Relaxed structures from a DFT study of Rh on Si's site in HfSiO4 (I41/amd)

They can include metastable forms and reference structures, such as a clean host or a free molecule. Learned potentials proposed many of the starting structures, and made any amorphous part.

A periodic cell (Hf16O64RhSi15, charge -1), relaxed in HSE06 with forces of up to 0.17 eV/Å left:
96
Lattice="6.5812 -6.5812 5.9708 6.5812 6.5812 5.9708 -6.5812 -6.5812 5.9708" pbc="T T T"
O -1.215 -1.581 2.661
O 1.202 -1.599 2.65
Si 0 -1.629 3.736
Hf 3.209 1.64 3.744
O 3.288 -2.851 4.147
O 3.289 -0.433 4.154
O -0.005 -2.88 4.777
O 0.037 -0.496 4.891
Hf 0 -4.943 5.22
Si 3.293 -1.646 5.223
O -4.447 -4.976 5.55
O 4.504 -4.922 5.631
O 4.499 1.648 5.639
O -2.064 -4.939 5.663
O 2.082 -4.931 5.663
O 2.082 1.641 5.707
O 2.095 -1.678 6.315
O 4.51 -1.64 6.287
Hf 6.595 -1.624 6.632
Si -3.314 -4.942 6.706
Si 3.31 -4.947 6.728
Hf 0.004 -1.669 6.714
Si 3.31 1.642 6.738
Hf 6.58 5.01 6.697
O 6.83 -3.627 6.766
O 6.648 -6.104 6.91
O -0.005 -6.146 7.11
O -0.004 -3.733 7.117
O 6.571 0.456 7.134
O 6.568 2.892 7.151
O 3.297 -6.161 7.796
O -3.345 -6.145 7.79
O -3.36 -3.728 7.78
O 3.371 -3.748 7.821
O 3.328 0.418 7.801
O 3.324 2.859 7.807
Hf -3.311 -8.214 8.207
Hf 3.291 -8.222 8.204
Si -0.029 -4.942 8.201
Rh 6.372 -4.737 8.207
Hf 3.302 -1.663 8.205
Si 6.58 1.668 8.21
O 1.208 -8.167 8.574
O -1.233 -8.143 8.569
O -1.22 -1.685 8.604
O 1.22 -1.691 8.61
O 5.386 -1.729 8.591
O 7.799 -1.66 8.615
O -1.252 -4.93 9.261
O 1.182 -4.931 9.277
O 5.372 1.641 9.294
O 7.785 1.642 9.301
O 7.743 -5.007 9.5
Si -0.015 -8.16 9.633
O 5.265 -5.199 9.648
Si -0.004 -1.672 9.674
Si 6.586 -1.672 9.684
Hf 3.307 1.635 9.695
Hf 9.862 1.647 9.727
Hf 3.263 -4.956 9.78
O 3.298 -9.443 10.113
O 3.236 -7.031 10.122
O 3.28 -2.87 10.123
O 9.871 -2.863 10.113
O 3.315 -0.456 10.098
O 9.877 -0.438 10.126
O -0.039 -9.4 10.626
O -0.005 -6.975 10.746
O -0.002 -0.443 10.704
O 6.57 -0.444 10.75
O -0.01 -2.86 10.773
O 6.558 -2.866 10.78
Hf 0.035 -11.497 11.12
Si 3.292 -8.234 11.191
Hf -0.036 -4.908 11.192
Si 3.285 -1.655 11.188
Si 9.875 -1.655 11.191
Hf 6.555 -4.979 11.261
O 2.033 -4.937 11.636
O 4.457 -4.898 11.757
O 2.089 -8.182 12.262
O 4.501 -8.239 12.269
O 2.072 -1.652 12.258
O 8.658 -1.658 12.256
O 4.489 -1.649 12.266
O 11.083 -1.65 12.269
Si 3.217 -4.927 12.75
Hf 6.574 -1.643 12.655
O 6.575 -6.17 13.138
O 6.575 -3.703 13.127
O 3.225 -6.151 13.807
O 3.198 -3.71 13.814
Hf 3.279 -8.233 14.179
Si 6.569 -4.931 14.177
O 5.341 -4.935 15.225
O 7.809 -4.937 15.216

A periodic cell (Hf16O64RhSi15, charge -2, net moment 1 μB), relaxed in HSE06 with forces of up to 0.13 eV/Å left:
96
Lattice="6.5812 -6.5812 5.9708 6.5812 6.5812 5.9708 -6.5812 -6.5812 5.9708" pbc="T T T"
O 1.2 -1.609 2.643
O -1.234 -1.614 2.69
Si 0.003 -1.638 3.731
Hf 3.155 1.651 3.747
O 3.286 -2.846 4.143
O 3.277 -0.432 4.159
O 0.002 -2.886 4.78
O 0.102 -0.506 4.883
Hf 0.004 -4.946 5.22
Si 3.298 -1.646 5.223
O -4.436 -5.047 5.558
O 4.5 -4.891 5.631
O -2.057 -4.946 5.661
O 2.084 -4.928 5.663
O 2.079 1.625 5.727
O 4.502 1.649 5.653
O 2.108 -1.694 6.323
O 4.516 -1.647 6.286
Hf 6.614 -1.637 6.612
Si 3.312 -4.957 6.731
Si -3.305 -4.946 6.709
Hf 0.017 -1.662 6.71
Si 3.313 1.635 6.744
Hf 6.568 5.065 6.695
O 6.974 -3.572 6.758
O 6.521 -6.141 6.947
O -0.004 -6.149 7.11
O 0 -3.734 7.118
O 6.574 0.454 7.137
O 6.568 2.89 7.148
O 3.266 -6.183 7.776
O -3.334 -6.142 7.798
O 3.385 -3.758 7.825
O -3.33 -3.709 7.751
O 3.337 0.407 7.805
O 3.316 2.849 7.818
Hf -3.319 -8.205 8.207
Hf 3.286 -8.23 8.205
Si -0.031 -4.943 8.207
Rh 6.17 -4.531 8.205
Hf 3.31 -1.671 8.205
Si 6.582 1.67 8.205
O 1.2 -8.183 8.566
O -1.24 -8.137 8.568
O -1.21 -1.678 8.593
O 1.231 -1.699 8.607
O 5.396 -1.749 8.586
O 7.822 -1.628 8.636
O -1.252 -4.929 9.263
O 1.185 -4.935 9.275
O 5.372 1.639 9.294
O 7.787 1.643 9.301
O 7.78 -4.883 9.464
Si -0.021 -8.165 9.628
O 5.211 -5.332 9.653
Si 0.003 -1.675 9.668
Si 6.596 -1.674 9.681
Hf 3.301 1.622 9.7
Hf 9.876 1.653 9.727
Hf 3.276 -4.976 9.799
O 3.279 -9.465 10.137
O 3.195 -7.056 10.107
O 3.286 -2.877 10.126
O 9.887 -2.851 10.104
O 3.333 -0.47 10.088
O 9.892 -0.427 10.139
O -0.058 -9.405 10.616
O 0.003 -6.978 10.738
O 0.013 -0.441 10.685
O 6.565 -0.446 10.748
O -0.011 -2.864 10.759
O 6.529 -2.861 10.781
Hf 0.042 -11.507 11.198
Si 3.295 -8.238 11.191
Hf 6.565 -4.985 11.184
Hf -0.042 -4.902 11.191
Si 3.285 -1.659 11.188
Si 9.874 -1.654 11.191
O 2.035 -4.946 11.644
O 4.462 -4.887 11.767
O 4.523 -8.222 12.246
O 8.647 -1.672 12.243
O 2.113 -8.137 12.276
O 11.071 -1.667 12.278
O 2.071 -1.638 12.253
O 4.485 -1.647 12.269
Hf 6.568 -1.656 12.656
Si 3.222 -4.922 12.754
O 6.582 -6.172 13.129
O 6.575 -3.705 13.125
O 3.24 -6.143 13.817
O 3.195 -3.702 13.814
Hf 3.287 -8.229 14.177
Si 6.573 -4.934 14.177
O 5.343 -4.937 15.227
O 7.81 -4.943 15.225

A periodic cell (Hf16O64RhSi15, charge -3, net moment 2 μB), relaxed in HSE06 with forces of up to 0.11 eV/Å left:
96
Lattice="6.5812 -6.5812 5.9708 6.5812 6.5812 5.9708 -6.5812 -6.5812 5.9708" pbc="T T T"
O -1.245 -1.644 2.676
O 1.198 -1.626 2.653
Si -0.014 -1.641 3.722
Hf 3.152 1.647 3.749
O 3.279 -2.853 4.148
O 3.286 -0.439 4.162
O 0.003 -2.874 4.786
O 0.018 -0.48 4.846
Hf 0.014 -4.94 5.225
Si 3.293 -1.651 5.229
O -4.385 -5.197 5.53
O 4.493 -4.925 5.627
O -2.037 -4.933 5.665
O 2.084 -4.937 5.657
O 2.071 1.645 5.73
O 4.5 1.644 5.664
O 2.078 -1.661 6.299
O 4.487 -1.657 6.319
Si -3.296 -4.961 6.706
Si 3.309 -4.953 6.734
Hf 6.606 -1.752 6.673
Hf 0.003 -1.645 6.709
Si 3.304 1.644 6.746
Hf 6.566 5.054 6.681
O 6.57 -6.185 6.954
O 0.006 -6.15 7.124
O 0.005 -3.729 7.127
O 6.589 0.428 7.134
O 6.572 2.867 7.145
O -3.287 -3.715 7.744
O -3.314 -6.151 7.805
O 3.258 -6.181 7.78
O 3.272 -3.735 7.803
O 3.309 0.419 7.809
O 3.32 2.858 7.822
Rh 6.179 -4.322 8.035
Hf -3.327 -8.209 8.207
Hf 3.273 -8.228 8.217
Si -0.029 -4.941 8.216
Hf 3.297 -1.672 8.203
Si 6.59 1.643 8.199
O 1.182 -8.23 8.619
O -1.253 -8.139 8.561
O -1.222 -1.682 8.596
O 1.218 -1.698 8.6
O 5.362 -1.629 8.634
O 7.813 -1.631 8.65
O -1.247 -4.937 9.272
O 1.181 -4.949 9.288
O 5.379 1.633 9.292
O 7.795 1.643 9.299
O 7.807 -4.897 9.445
O 5.2 -5.089 9.564
Si -0.067 -8.196 9.662
Si -0.004 -1.691 9.667
Si 6.583 -1.655 9.696
Hf 3.304 1.609 9.701
Hf 9.893 1.646 9.728
Hf 3.279 -4.964 9.79
O 3.259 -7.053 10.095
O 3.263 -2.878 10.132
O 9.873 -2.854 10.112
O 3.332 -0.481 10.074
O 9.871 -0.436 10.141
O 3.24 -9.47 10.171
O -0.23 -9.429 10.652
O 0.015 -0.456 10.677
O -0.017 -7.003 10.753
O -0.015 -2.884 10.754
O 6.541 -2.831 10.808
O 6.587 -0.431 10.77
Hf 6.565 -4.957 11.117
Si 3.286 -8.222 11.203
Hf -0.037 -4.941 11.204
Si 3.279 -1.657 11.186
Si 9.862 -1.657 11.198
Hf 0.073 -11.524 11.263
O 2.042 -4.948 11.651
O 4.471 -4.954 11.753
O 4.517 -8.236 12.254
O 2.116 -8.03 12.283
O 8.644 -1.669 12.269
O 11.063 -1.665 12.276
O 2.074 -1.649 12.26
O 4.486 -1.638 12.259
O 0.798 -10.143 12.621
Hf 6.562 -1.658 12.679
Si 3.236 -4.94 12.751
O 6.599 -6.175 13.127
O 6.56 -3.706 13.125
O 3.251 -6.144 13.833
O 3.224 -3.706 13.798
Hf 3.276 -8.234 14.174
Si 6.575 -4.938 14.177
O 5.341 -4.964 15.22
O 7.81 -4.912 15.232

A periodic cell (Hf16O64RhSi15, charge -4, net moment 1 μB), relaxed in HSE06 with forces of up to 0.10 eV/Å left:
96
Lattice="6.5812 -6.5812 5.9708 6.5812 6.5812 5.9708 -6.5812 -6.5812 5.9708" pbc="T T T"
O 1.215 -1.68 2.699
O -1.225 -1.581 2.695
Si -0.006 -1.635 3.758
Hf 3.136 1.585 3.815
O 3.28 -2.887 4.184
O 3.237 -0.476 4.172
O -0.101 -2.873 4.82
O 0.087 -0.484 4.884
Hf -0.056 -4.96 5.245
Si 3.241 -1.684 5.254
O -2.095 -5.17 5.595
O 4.468 -4.981 5.643
O 2.06 -4.967 5.665
O -4.435 -4.812 5.67
O 2.042 1.63 5.693
O 4.473 1.621 5.701
O 2.034 -1.692 6.33
O 4.452 -1.608 6.318
Si 3.283 -4.953 6.736
Hf -0.095 -1.678 6.744
Hf 6.55 -1.7 6.682
Hf 6.574 5.062 6.728
Si -3.243 -4.735 6.835
Si 3.26 1.633 6.769
O 6.398 -3.61 6.979
O 6.702 -6.187 7.066
O 0.144 -3.761 7.136
O -2.389 -3.351 7.109
O 6.552 0.445 7.148
O -0.022 -6.169 7.171
O 6.556 2.881 7.165
O 3.274 -6.17 7.797
O -3.173 -6.107 7.817
O 3.3 -3.738 7.812
O 3.245 0.414 7.83
O 3.266 2.859 7.829
O 8.939 -3.985 8.138
Hf -3.309 -8.184 8.215
Hf 3.288 -8.226 8.229
Si -0.008 -4.939 8.244
Hf 3.253 -1.663 8.227
Si 6.556 1.657 8.217
O -1.237 -8.206 8.621
O 1.198 -8.211 8.608
O 1.187 -1.69 8.645
O -1.24 -1.623 8.633
O 7.755 -1.623 8.633
Rh 7.168 -4.644 8.736
O 5.312 -1.627 8.674
O -1.24 -4.892 9.306
O 1.199 -4.949 9.323
O 5.334 1.634 9.282
O 7.747 1.657 9.327
O 5.326 -5.038 9.507
Si -0.014 -8.199 9.685
Si 6.554 -1.663 9.709
Si -0.031 -1.648 9.709
Hf 9.86 1.592 9.731
Hf 3.374 -4.951 9.751
Hf 3.272 1.632 9.795
O 3.149 -7.017 10.085
O 3.262 -2.871 10.148
O 3.213 -0.467 10.122
O 3.385 -9.411 10.152
O 9.919 -2.892 10.151
O 9.852 -0.456 10.164
O -0.003 -9.42 10.707
O -0.033 -6.992 10.762
O -0.029 -2.854 10.786
O 6.557 -2.849 10.823
O 6.587 -0.45 10.795
O -0.02 -0.431 10.753
Si 3.312 -8.174 11.208
Hf 6.491 -4.994 11.23
Hf -0.033 -4.913 11.216
Si 3.273 -1.656 11.213
Si 9.875 -1.667 11.209
Hf 0.021 -11.502 11.398
O 2.019 -4.946 11.667
O 4.429 -4.925 11.737
O 4.523 -7.767 12.178
O 2.084 -8.274 12.264
O 2.083 -1.652 12.305
O 4.496 -1.668 12.272
O 8.652 -1.69 12.278
O 11.068 -1.653 12.307
Hf 6.572 -1.666 12.695
Si 3.202 -4.964 12.773
O 6.617 -6.178 13.187
O 6.571 -3.72 13.174
O 3.173 -6.177 13.842
O 3.226 -3.72 13.815
Hf 3.257 -8.433 14.129
Si 6.574 -4.948 14.247
O 5.322 -4.949 15.26
O 7.796 -4.93 15.31

A periodic cell (Hf16O64RhSi15, charge -5), relaxed in HSE06 with forces of up to 0.17 eV/Å left:
96
Lattice="6.5812 -6.5812 5.9708 6.5812 6.5812 5.9708 -6.5812 -6.5812 5.9708" pbc="T T T"
O 1.151 -1.69 2.581
O -1.576 -2.534 3.366
Si -0.198 -1.668 3.589
Hf 3.193 1.673 3.711
O 3.264 -2.794 4.067
O 3.314 -0.406 4.102
O 0.283 -2.826 4.822
O -0.099 -0.485 4.755
Hf 0.154 -4.872 5.212
Si 3.315 -1.616 5.172
O 4.525 -4.683 5.375
O -4.421 -5.012 5.562
O 2.237 -4.985 5.643
O -2.007 -4.835 5.618
O 4.538 1.683 5.616
O 2.118 1.675 5.675
O 4.542 -1.62 6.224
O 2.143 -1.569 6.28
Hf 6.618 -1.729 6.642
Hf 0.045 -1.619 6.592
Hf 6.61 5.202 6.602
Si 3.624 -4.973 6.727
Si -3.254 -4.915 6.669
Si 3.341 1.672 6.705
O 6.649 -3.668 6.907
O 0.03 -6.097 7.088
O 0.073 -3.683 7.109
O 6.631 0.455 7.083
O 6.557 2.897 7.103
Rh 6.122 -5.501 7.59
O -3.233 -6.131 7.738
O -3.312 -3.693 7.732
O 3.379 -3.688 7.737
O 3.186 -6.147 7.799
O 3.39 0.443 7.754
O 3.32 2.879 7.781
Hf -3.339 -8.185 8.175
Si 0.034 -4.897 8.186
Hf 3.341 -1.637 8.162
Si 6.605 1.666 8.161
Hf 3.504 -8.188 8.258
O 5.562 -7.273 8.275
O 1.249 -8.116 8.522
O -1.178 -1.623 8.547
O -1.207 -8.155 8.557
O 1.265 -1.614 8.562
O 5.41 -1.63 8.582
O 7.843 -1.618 8.614
O -1.199 -4.885 9.227
O 7.839 1.679 9.241
O 1.228 -4.866 9.269
O 5.44 1.508 9.274
O 7.879 -4.983 9.375
O 5.286 -4.762 9.419
Si 0.042 -8.123 9.597
Si 0.04 -1.613 9.614
Hf 3.369 -4.912 9.702
Si 6.619 -1.618 9.664
Hf 3.369 1.739 9.67
Hf 9.913 1.688 9.665
O 3.343 -7.017 10.129
O 3.271 -2.805 10.088
O 9.911 -2.826 10.056
O 3.358 -0.387 10.065
O 9.964 -0.415 10.084
O 2.842 -9.46 10.195
O 0.028 -9.343 10.636
O 0.034 -6.931 10.693
O 0.033 -2.804 10.702
O 0.035 -0.373 10.656
O 6.639 -0.399 10.741
O 6.615 -2.802 10.754
Hf 6.609 -4.938 10.965
Hf 0.053 -11.424 11.138
Si 3.331 -1.586 11.146
Si 3.263 -8.257 11.166
Hf 0.01 -4.875 11.165
Si 9.902 -1.636 11.154
O 2.084 -4.896 11.6
O 4.517 -4.924 11.662
O 4.505 -8.32 12.214
O 11.116 -1.698 12.218
O 2.115 -1.553 12.218
O 4.534 -1.619 12.22
O 8.68 -1.639 12.183
O 2.106 -8.1 12.293
Hf 6.646 -1.626 12.64
Si 3.292 -4.912 12.676
O 6.635 -6.151 13.014
O 6.639 -3.672 13.058
O 3.292 -6.13 13.743
O 3.272 -3.678 13.724
Hf 3.319 -8.21 14.139
Si 6.646 -4.926 14.075
O 7.871 -4.968 15.137
O 5.395 -4.922 15.098

A periodic cell (Hf16O64RhSi15, charge -1, net moment 2 μB), relaxed in HSE06 with forces of up to 0.11 eV/Å left:
96
Lattice="6.5812 -6.5812 5.9708 6.5812 6.5812 5.9708 -6.5812 -6.5812 5.9708" pbc="T T T"
O 1.181 -1.579 2.62
O -1.236 -1.624 2.675
Si -0.006 -1.625 3.725
Hf 3.271 1.667 3.78
O 3.259 -2.83 4.126
O 3.277 -0.416 4.161
O 0.002 -2.863 4.781
O 0.08 -0.461 4.851
Hf -0.006 -4.936 5.221
Si 3.291 -1.639 5.22
O -4.482 -5.024 5.589
O 4.47 -4.848 5.592
O -2.08 -4.946 5.66
O 2.066 -4.926 5.66
O 4.515 1.651 5.655
O 2.093 1.622 5.75
O 2.099 -1.67 6.314
O 4.513 -1.653 6.279
Si -3.318 -4.937 6.715
Si 3.304 -4.935 6.716
Hf 0.011 -1.658 6.697
Hf 6.595 -1.656 6.661
Hf 6.552 4.949 6.662
O 6.311 -6.211 6.838
O 6.845 -3.658 6.836
Si 3.327 1.636 6.762
O -0.009 -6.143 7.115
O -0.004 -3.729 7.114
O 6.581 0.433 7.139
O 6.569 2.859 7.14
O 3.304 -6.166 7.767
O -3.365 -6.124 7.821
O -3.319 -3.706 7.766
O 3.35 -3.748 7.821
O 3.351 0.412 7.819
O 3.324 2.851 7.831
Hf -3.322 -8.201 8.207
Hf 3.284 -8.226 8.204
Si -0.007 -4.936 8.2
Rh 6.567 -4.929 8.206
Hf 3.308 -1.67 8.205
Si 6.574 1.646 8.211
O -1.24 -8.159 8.591
O 1.199 -8.187 8.581
O -1.213 -1.686 8.581
O 1.227 -1.713 8.593
O 5.386 -1.712 8.591
O 7.804 -1.666 8.645
O -1.221 -4.929 9.271
O 1.206 -4.942 9.273
O 5.368 1.643 9.298
O 7.781 1.648 9.297
Si -0.017 -8.182 9.65
O 5.296 -5.206 9.576
O 7.85 -4.673 9.573
Hf 3.294 -4.957 9.749
Si 0.002 -1.689 9.65
Si 6.574 -1.666 9.696
Hf 3.297 1.628 9.714
Hf 9.852 1.662 9.718
O 3.268 -9.453 10.135
O 3.23 -7.033 10.107
O 3.291 -2.874 10.132
O 9.917 -2.84 10.108
O 3.309 -0.461 10.097
O 9.881 -0.418 10.135
O -0.031 -9.416 10.661
O 0.016 -0.455 10.661
O -0.001 -6.995 10.757
O -0.012 -2.877 10.757
O 6.486 -2.831 10.82
O 6.564 -0.428 10.752
Hf -0.007 -11.517 11.129
Si 3.285 -8.227 11.191
Hf -0.009 -4.935 11.191
Si 3.277 -1.652 11.192
Si 9.864 -1.644 11.191
Hf 6.575 -4.936 11.254
O 2.052 -4.941 11.625
O 4.473 -4.912 11.721
O 4.51 -8.21 12.248
O 8.638 -1.661 12.246
O 2.09 -8.172 12.275
O 11.059 -1.698 12.274
O 2.055 -1.638 12.251
O 4.469 -1.62 12.286
Si 3.239 -4.926 12.732
Hf 6.558 -1.632 12.666
O 6.578 -6.165 13.127
O 6.57 -3.706 13.127
O 3.244 -6.141 13.801
O 3.215 -3.703 13.791
Hf 3.284 -8.227 14.179
Si 6.574 -4.936 14.176
O 5.345 -4.931 15.225
O 7.804 -4.94 15.226

A periodic cell (Hf16O64RhSi15, charge +1, net moment 2 μB), relaxed in HSE06 with forces of up to 0.20 eV/Å left:
96
Lattice="6.5812 -6.5812 5.9708 6.5812 6.5812 5.9708 -6.5812 -6.5812 5.9708" pbc="T T T"
O -1.201 -1.596 2.642
O 1.202 -1.595 2.643
Si 0 -1.626 3.735
Hf 3.366 1.644 3.761
O 3.288 -2.85 4.145
O 3.299 -0.424 4.155
O 0.001 -2.855 4.794
O 0 -0.43 4.835
Hf -0.001 -4.936 5.223
Si 3.294 -1.643 5.225
O -4.508 -4.937 5.618
O 4.507 -4.937 5.615
O -2.082 -4.936 5.656
O 2.083 -4.937 5.655
O 2.099 1.646 5.696
O 4.526 1.645 5.651
O 2.086 -1.649 6.306
O 4.513 -1.639 6.295
Si -3.31 -4.937 6.716
Si 3.311 -4.937 6.715
Hf -0.001 -1.663 6.708
Hf 6.583 -1.568 6.686
Si 3.32 1.645 6.745
Hf 6.583 4.861 6.689
O 6.579 -6.167 6.915
O 6.58 -3.701 6.911
O 0.001 -6.145 7.117
O 0.001 -3.728 7.117
O 6.581 0.444 7.145
O 6.581 2.847 7.146
O -3.338 -6.139 7.807
O 3.339 -6.138 7.807
O -3.341 -3.735 7.808
O 3.341 -3.736 7.808
O 3.33 0.429 7.812
O 3.33 2.861 7.812
Hf -3.293 -8.225 8.209
Hf 3.294 -8.225 8.213
Si 0 -4.936 8.188
Rh 6.583 -4.932 8.21
Hf 3.293 -1.648 8.211
Si 6.582 1.646 8.232
O -1.216 -8.188 8.608
O 1.217 -8.188 8.607
O -1.216 -1.684 8.609
O 1.216 -1.684 8.608
O 5.38 -1.695 8.613
O 7.783 -1.695 8.613
O -1.2 -4.936 9.276
O 1.202 -4.936 9.275
O 5.373 1.645 9.302
O 7.79 1.644 9.303
O 5.349 -4.942 9.506
O 7.815 -4.944 9.508
Si 0 -8.197 9.674
Hf 3.215 -4.937 9.735
Si 0.001 -1.674 9.676
Si 6.581 -1.666 9.705
Hf 3.308 1.645 9.713
Hf 9.855 1.646 9.708
O 3.294 -9.432 10.116
O 3.284 -7.005 10.126
O 3.284 -2.868 10.125
O 9.879 -2.867 10.125
O 3.294 -0.441 10.115
O 9.869 -0.442 10.115
O 0 -9.418 10.722
O 0 -0.454 10.725
O 0 -6.992 10.768
O 0 -2.88 10.769
O 6.582 -2.864 10.802
O 6.582 -0.439 10.766
Hf 0.001 -11.516 11.062
Si 3.288 -8.224 11.195
Hf 0.002 -4.936 11.197
Si 3.288 -1.649 11.195
Si 9.875 -1.649 11.196
Hf 6.581 -4.938 11.33
O 2.057 -4.936 11.623
O 4.483 -4.936 11.667
O 2.068 -8.22 12.264
O 4.496 -8.231 12.275
O 2.069 -1.652 12.265
O 11.094 -1.653 12.266
O 4.496 -1.643 12.275
O 8.668 -1.643 12.276
Si 3.262 -4.937 12.716
Hf 6.58 -1.629 12.679
O 6.582 -6.161 13.131
O 6.582 -3.712 13.13
O 3.253 -6.153 13.782
O 3.252 -3.719 13.782
Hf 3.288 -8.229 14.177
Si 6.582 -4.936 14.181
O 5.357 -4.936 15.232
O 7.806 -4.936 15.231

A periodic cell (Hf16O64RhSi15, charge -3), relaxed in HSE06 with forces of up to 0.14 eV/Å left:
96
Lattice="6.5812 -6.5812 5.9708 6.5812 6.5812 5.9708 -6.5812 -6.5812 5.9708" pbc="T T T"
O -1.239 -1.641 2.672
O 1.196 -1.604 2.657
Si -0.015 -1.65 3.729
Hf 3.159 1.64 3.766
O 3.267 -2.852 4.148
O 3.304 -0.444 4.161
O 0.01 -2.885 4.786
O -0.023 -0.494 4.853
Hf 0.017 -4.954 5.213
Si 3.285 -1.649 5.231
O -4.393 -5.198 5.539
O 2.079 -4.96 5.65
O 4.461 -4.942 5.576
O -2.04 -4.929 5.665
O 4.511 1.65 5.67
O 2.079 1.645 5.772
O 2.066 -1.64 6.298
O 4.475 -1.644 6.325
Hf 6.608 -1.749 6.636
Si -3.297 -4.964 6.712
Si 3.32 -4.94 6.731
Hf -0.003 -1.644 6.722
Hf 6.562 5.118 6.718
Si 3.324 1.644 6.763
O 6.495 -6.08 7.028
O 0.006 -6.154 7.107
O 0.009 -3.728 7.132
O 6.582 2.883 7.143
O 6.555 0.419 7.152
O -3.292 -6.159 7.803
O 3.276 -6.17 7.782
O -3.288 -3.718 7.752
O 3.157 -3.721 7.786
O 3.349 0.413 7.822
O 3.337 2.864 7.833
Rh 6.057 -4.204 7.96
Hf -3.321 -8.21 8.209
Hf 3.276 -8.22 8.214
Si -0.022 -4.948 8.209
Hf 3.28 -1.684 8.202
Si 6.584 1.655 8.195
O 1.188 -8.216 8.619
O -1.248 -8.134 8.559
O 5.405 -1.968 8.598
O -1.217 -1.662 8.617
O 1.218 -1.657 8.619
O 7.82 -1.617 8.636
O 1.182 -4.968 9.29
O -1.233 -4.942 9.273
O 7.792 1.637 9.291
O 5.378 1.653 9.294
O 5.208 -5.008 9.51
O 7.842 -5.002 9.49
Si -0.061 -8.182 9.656
Si -0.002 -1.663 9.693
Si 6.606 -1.718 9.687
Hf 3.305 1.612 9.711
Hf 9.885 1.638 9.718
Hf 3.278 -4.962 9.776
O 3.282 -7.049 10.093
O 3.221 -2.881 10.139
O 9.866 -2.857 10.122
O 3.396 -0.494 10.067
O 9.868 -0.444 10.126
O 3.248 -9.465 10.169
O -0.217 -9.417 10.65
O 6.52 -0.459 10.716
O 0.016 -0.435 10.726
O -0.016 -7 10.759
O -0.006 -2.866 10.763
O 6.617 -2.858 10.827
Hf 6.594 -4.976 11.093
Si 3.295 -8.22 11.201
Hf -0.033 -4.922 11.2
Si 3.278 -1.659 11.19
Si 9.866 -1.652 11.198
Hf 0.041 -11.494 11.281
O 2.042 -4.96 11.65
O 4.473 -4.962 11.718
O 4.516 -8.245 12.265
O 2.117 -8.035 12.272
O 4.488 -1.675 12.259
O 2.069 -1.605 12.264
O 8.65 -1.647 12.272
O 11.071 -1.65 12.276
O 0.799 -10.143 12.644
Si 3.249 -4.943 12.736
Hf 6.565 -1.671 12.672
O 6.595 -6.173 13.124
O 6.561 -3.698 13.139
O 3.264 -6.147 13.819
O 3.229 -3.706 13.783
Hf 3.279 -8.237 14.176
Si 6.58 -4.938 14.178
O 5.346 -4.96 15.219
O 7.818 -4.919 15.23

A periodic cell (Hf16O64RhSi15, charge +2, net moment 3 μB), relaxed in HSE06 with forces of up to 0.28 eV/Å left:
96
Lattice="6.5812 -6.5812 5.9708 6.5812 6.5812 5.9708 -6.5812 -6.5812 5.9708" pbc="T T T"
O -1.199 -1.59 2.664
O 1.2 -1.591 2.664
O 1.255 1.178 3.465
Si 0.001 -1.673 3.755
Hf 3.384 1.641 3.757
O 3.271 -2.854 4.145
O 3.304 -0.428 4.164
O 0 -2.918 4.788
O 0 -0.528 4.917
Hf 0.001 -4.964 5.217
Si 3.283 -1.65 5.23
O -4.519 -4.929 5.638
O 4.52 -4.931 5.638
O 4.511 1.668 5.649
O -2.08 -4.935 5.66
O 2.08 -4.935 5.661
O 2.081 1.664 5.66
O 2.082 -1.674 6.325
O 4.507 -1.625 6.283
Si -3.308 -4.942 6.721
Si 3.309 -4.942 6.722
Hf 6.581 -1.47 6.663
Si 3.298 1.658 6.733
Hf 6.58 4.943 6.733
Hf 0.001 -1.686 6.762
O 6.574 -3.575 7.006
O 0 -6.127 7.139
O 6.584 -6.005 7.078
O 0 -3.729 7.116
O 6.582 0.531 7.103
O 6.582 2.915 7.181
O -3.267 -6.151 7.801
O 3.267 -6.151 7.801
O -3.394 -3.749 7.829
O 3.393 -3.748 7.828
O 3.28 0.443 7.801
O 3.326 2.864 7.811
Hf -3.299 -8.229 8.221
Hf 3.3 -8.228 8.217
Si 0.001 -4.909 8.206
Hf 3.294 -1.633 8.207
Si 6.581 1.683 8.236
Rh 6.583 -4.71 8.374
O 7.796 -1.548 8.55
O -1.21 -8.176 8.638
O 1.211 -8.176 8.638
O -1.212 -1.65 8.648
O 1.213 -1.651 8.649
O 5.367 -1.546 8.551
O -1.198 -4.893 9.289
O 1.199 -4.893 9.29
O 5.378 1.603 9.314
O 7.785 1.603 9.314
O 5.329 -5.402 9.435
Si 6.582 -1.725 9.596
Si 0 -8.163 9.712
Hf 3.198 -4.94 9.724
Si 0 -1.609 9.723
Hf 3.298 1.644 9.711
Hf 9.865 1.644 9.714
O 3.312 -9.434 10.115
O 3.279 -7.009 10.134
O 6.582 -3.292 10.088
O 3.323 -2.862 10.121
O 9.841 -2.863 10.121
O 3.298 -0.434 10.13
O 9.864 -0.434 10.13
O 0.001 -9.375 10.761
O 0.001 -6.931 10.762
O 0.001 -2.813 10.815
O 6.582 -0.688 10.835
O 0.001 -0.389 10.793
Hf -0.001 -11.456 11.106
Si 3.299 -8.231 11.201
Hf 0 -4.861 11.215
Si 3.308 -1.649 11.205
Si 9.856 -1.65 11.204
Hf 6.582 -5.085 11.316
O 2.071 -4.912 11.619
O 4.5 -4.918 11.629
O 4.499 -8.255 12.297
O 2.076 -8.207 12.254
O 4.528 -1.7 12.279
O 8.635 -1.7 12.278
O 2.086 -1.626 12.282
O 11.078 -1.625 12.281
Si 3.284 -4.923 12.703
Hf 6.583 -1.579 12.789
O 6.581 -3.7 13.026
O 6.581 -6.142 13.16
O 3.301 -6.138 13.771
O 3.257 -3.719 13.782
Hf 3.288 -8.214 14.181
Si 6.582 -4.874 14.17
O 5.369 -4.862 15.236
O 7.794 -4.862 15.236
